SrTh2Se5 (P21/c): calculated and measured properties

Volume. Experiment gives 26.64 Å³/atom (113 K, diffraction). Calculations give 27.16 Å³/atom with r2SCAN+rVV10.